Simulation summary

B1 Re3 [Cmcm, orthorhombic] (-0.5% equibiaxial strain in (001)) was studied in DFT (r2SCAN), where its volume equals 12.3 Å³ per atom. Experiment gives unstrained B1 Re3 (Cmcm) a volume of 12.21 Å³/atom (diffraction).
anatase hafnium(IV) oxide [I41/amd, tetragonal] was studied in DFT-PBE, where its volume equals 14.3 Å³ per atom. Experimentally, HfO2 (P21/c) has a volume of 11.53 Å³/atom (diffraction).